With DFT (r2SCAN), we obtain for tetragonal MoN9 (I4/m) a density ρ of 2.18 g/cm3, an energy relative to competing phases of 190 meV atom⁻¹, an E_coh per atom of 4.83 eV atom⁻¹ and a N(E_F) of 0.08 per eV per atom. With DFT-PBEsol, we obtain for Co2N (Cmmm) a largest atom-resolved magnetic moment of 0.77 μB, a volume magnetization μ_0M of 0.50 T, an absolute DOS spin polarization at E_F of 28 % and an energy of the lowest non-ferromagnetic order relative to the ferromagnetic state of 7 meV per magnetic atom. With r²SCAN+U, we obtain for YMnO3 (P63cm) a formation energy of -3.05 eV atom⁻¹. Calculations on AcAgO2 (R-3m) with DFT (r2SCAN) yield a cell volume per atom of 21.2 Å3/atom. With r²SCAN+rVV10, we obtain for Fe3S4 (Aem2) a net spin moment of 0.00 μ_B/atom. In the lab, Fe3S4 (Fd-3m) shows a saturation moment per atom of 0.5343 μB (powder, 5 K, magnetometry). With r²SCAN+U+rVV10, we obtain for orthorhombic FeBr2 (Pbcn) a cell volume per atom of 24.5 Å3/atom. Measurements on FeBr2 (P-3m1) find a volume of 25.63 Å³/atom (293 K, diffraction). Calculations on MnRu3Si4 (R3) with DFT-PBEsol yield a cell volume per atom of 12.5 Å3/atom. With DFT (r2SCAN), we obtain for tetragonal MgCu4O5 (I4/m) a cell volume per atom of 9.6 Å3/atom. With r²SCAN+rVV10, we obtain for orthorhombic Bi4Sn2AuNi (Pmn21) a net spin moment of 0.00 μ_B/atom. Calculations on monoclinic Fe2NiCl6 (P21) with r²SCAN+U+rVV10 (remark: the magnetic order is undecided) yield a net spin moment of 1.11 μ_B/atom. Calculations on orthorhombic SrLiCl3 (Cmcm) with r²SCAN0 yield a formation energy of -2.57 eV atom⁻¹. With DFT (r2SCAN), we obtain for cubic Ir2RhS4 (Fd-3m) a cell volume per atom of 17.2 Å3/atom.